formula	space group	system	functional	remark	result	experiment
Pb2SnTiO6	P4mm	(001)-plane biaxial strain: +2%	GGA-PBEsol	-	lattice strain perpendicular to the (001) planes -2.150 %	-
HfZr3S8	I-42m	-	GGA-PBE	-	electron effective mass m* 0.28 mₑ	-
ZnTlGaO4	R3m	under an applied pressure of 1.5 GPa	WC	doubtful	mh* (harmonic average over directions) 1.880 mₑ	-
TiVC2	P4/mmm	-	GGA-PBE	-	mean density of states in a window of roughly ±0.2 eV centred on EF 0.437 states/eV per atom; mean Fermi speed 4.211 10⁵ m/s; polycrystalline shear modulus in the Voigt-Reuss-Hill approximation 199.8 GPa; VRH Young's modulus 482.8 GPa; stiffness matrix element C11 531.5 GPa; stiffness matrix element C12 166.4 GPa	-
anduoite (ruthenium diarsenide)	-	under an applied pressure of 8 GPa	GGA-PBEsol	-	minimum optical phonon frequency ω_min at the Γ point (imaginary modes negative) 131.7 cm⁻¹	-
rhombohedral BiFeO3	R3c	+0.5% biaxial strain in the (0001) plane	GGA-PBE	-	lattice strain perpendicular to the (0001) planes -0.348 %	-
Ga2AlSb3	I-4m2	-	GLLB-SC	-	calculated VBM–CBM gap 0.5 eV	-
SnZnTe2	P-6m2	-	rev-vdW-DF2	-	formation enthalpy -0.1 eV atom⁻¹	-
Ge3Si3N8	C2	(010)-plane biaxial strain: +2%, cell clamped out of plane	HSE06@PBE	-	calculated minimum direct band gap 3.869 eV	-
Cu3AgBr4	P-43m	+2% biaxial strain in the (001) plane	GGA-PBEsol	-	calculated VBM–CBM gap 0.2 eV	-
orthorhombic yttrium orthoaluminate	-	uniaxial strain ∥ [001]: +2%	PET-OMat-S (machine-learned potential)	-	mean atomic volume 11 Å³/atom	unstrained YAlO3 (P63/mmc): volume = 12.34 Å³/atom (diffraction)
Si5C3	P-43m	(001)-plane biaxial strain: +3%	PBEsol+D3	-	mean atomic volume 13 Å³/atom	-
Ca2ZrTiO6	Pmm2	-	PBEsol+U	doubtful: it relaxed to a cell whose proportions differ from the given one's by over 8%	calculated VBM–CBM gap 2.8 eV	-
Bi2Sb2S3Te3	Cm	-	GGA-PBEsol	-	formation enthalpy -0.2 eV atom⁻¹	-
TaWS2Se2	P3m1	(0001)-plane biaxial strain: +1.5%, cell clamped out of plane	r²SCAN	doubtful: the average over energy may be far from the value at the Fermi level itself, and can even change the other way	mean density of states in a window of roughly ±0.2 eV centred on EF 0.428 states/eV per atom	-
PbSnO3 (lead metastannate)	P4mm	-	GW (G₀W₀@PBEsol)	-	calculated minimum direct band gap 3.485 eV	PbSnO3 (Fd-3m): band gap = 2.8 eV (powder, UV-vis diffuse reflectance)
Cd4HgS5	P63mc	-	PBE+D3	doubtful: it includes the strain energy of another functional's geometry	total energy minus that of the P3m1 configuration in which 20% of pairs are unlike 0.043 meV per atom	-
Fe2CoPt	Pmm2	(001)-plane biaxial strain: +1.6%	GGA-PBE	-	mean density of states in a window of roughly ±0.4 eV centred on EF 0.696 states/eV per atom; spin polarization around the Fermi energy -55.28 %; highest spin magnetic moment among all atomic sites 2.898 μ_B	-
SrPbSn2O6	P4/mmm	-	GGA-PBEsol	-	electron effective mass m* 0.23 mₑ	-
Ce3ZrO8	P4/mmm	-	MACE-MPA-0+D3(BJ) (machine-learned potential)	-	mean atomic volume 13 Å³/atom	-
ReAg2Cl6	R-3	-	rVV10	not the ground state	mh* (harmonic average over directions) 1.706 mₑ; highest spin magnetic moment among all atomic sites 1.741 μ_B	-
GeSiO4	Cmmm	under an applied pressure of 6 GPa	GLLB-SC	-	electron effective mass m* 0.38 mₑ	-
Lu2S3 (lutetium sulfide)	R-3c	uniaxial strain ∥ [11-20]: +2%	GGA-PBEsol	-	average lateral strain -0.723 %	-
α-beryllium bromide	-	uniaxial strain ∥ [001]: -3%	PBE+D3(BJ)	-	minimum optical phonon frequency ω_min at the Γ point (imaginary modes negative) 48.97 cm⁻¹; average high-frequency dielectric constant 3.150; zero-frequency electronic refractive index (directional average) 1.775	-